DFT-PBEsol gives Sc4YAlN6 in C2 (remark: doubtful: it includes the strain energy of another functional's geometry) an enthalpy of formation of -1.82 eV/atom.
DFT-PBEsol predicts that Nb2TiWO8 in Cm has an enthalpy of formation of -2.49 eV/atom.
BLYP gives hexagonal MoN in P63/mmc an enthalpy of formation of -0.54 eV/atom. Experimentally, MoN (phase not stated) has a formation enthalpy of -70 kJ/mol, or -0.363 eV/atom.
DFT-PBE gives hexagonal Pd2Si in P63/mmc an enthalpy of formation of -0.50 eV/atom. When Pd2Si (P-62m) is measured, the formation enthalpy is -240.2 kJ/mol.
DFT-PBEsol gives trigonal SiC in P3m1 an enthalpy of formation of -0.26 eV/atom. As measured, SiC (β, cubic, F-43m) has a formation enthalpy of -0.338 eV/atom (298 K).
DFT-PBE gives trigonal ScBN2 in P3m1 an enthalpy of formation of -0.68 eV/atom.
SCAN gives rhombohedral SrAl2SnO6 in R32 (remark: doubtful: it includes the strain energy of another functional's geometry) an enthalpy of formation of -2.76 eV/atom.
DFT-PBE predicts that hexagonal TaSiC2 in P63mc has an enthalpy of formation of 0.08 eV/atom.
PET-OMat-S (machine-learned potential) predicts that GdSn3 in P4/mmm has an enthalpy of formation of -0.49 eV/atom. Experiment gives GdSn3 (AuCu3 type, Pm-3m) a formation enthalpy of -49.65 kcal/mol.
PBE+D3(BJ) predicts that rhombohedral ordered Sb2S1.5Te1.5 in R3m has an enthalpy of formation of -0.24 eV/atom.
DFT-PBE gives tetragonal Ta4NiAs in P4/mcc an enthalpy of formation of -0.27 eV/atom.
PET-OMat-S (machine-learned potential) predicts that trigonal WMnS2Se2 in P3m1 (remark: doubtful: it includes the strain energy of another functional's geometry) has an enthalpy of formation of -0.54 eV/atom.
DFT-PBEsol gives monoclinic Li2SnO3 in C2/c (remark: doubtful: it includes the strain energy of another functional's geometry) an enthalpy of formation of -1.99 eV/atom.
SCAN predicts that rhombohedral Ga2SeTe2 in R3m (remark: doubtful: it includes the strain energy of another functional's geometry) has an enthalpy of formation of -0.22 eV/atom.
PBE+D4 predicts that monoclinic LiBeN in P21/c (remark: doubtful: it includes the strain energy of another functional's geometry) has an enthalpy of formation of -0.96 eV/atom.
DFT (LDA) gives monoclinic ordered Hf0.25Zr0.75Se2 in C2/m an enthalpy of formation of -1.13 eV/atom.
DFT-PBEsol predicts that trigonal W3NbS7Se in P3m1 (remark: doubtful: it includes the strain energy of another functional's geometry) has an enthalpy of formation of -0.95 eV/atom.
optB88-vdW predicts that orthorhombic BaCl2 in Pnma (remark: doubtful: it includes the strain energy of another functional's geometry) has an enthalpy of formation of -2.87 eV/atom. In the lab, it shows a formation enthalpy of -858.5 kJ/mol (298 K, experimental value from the JANAF tables).
DFT-PBEsol gives tetragonal Ca2LaCP in P4mm an enthalpy of formation of -0.43 eV/atom.
DFT-PBE predicts that cubic Ir2Hg2O7 in Fd-3m has an enthalpy of formation of -0.58 eV/atom.
DFT (LDA) predicts that tetragonal RbFeBr4 in P4/mmm (remark: doubtful: it includes the strain energy of another functional's geometry) has an enthalpy of formation of -1.09 eV/atom.
DFT (LDA) predicts that tetragonal LaTiO2S in P4/mmm has an enthalpy of formation of -2.82 eV/atom.
DFT-r2SCAN gives tetragonal SnCuO2 in P4mm (remark: doubtful: it includes the strain energy of another functional's geometry) an enthalpy of formation of -0.90 eV/atom.
DFT-PBEsol predicts that LaBiAl2O6 in I-42m has an enthalpy of formation of -2.82 eV/atom.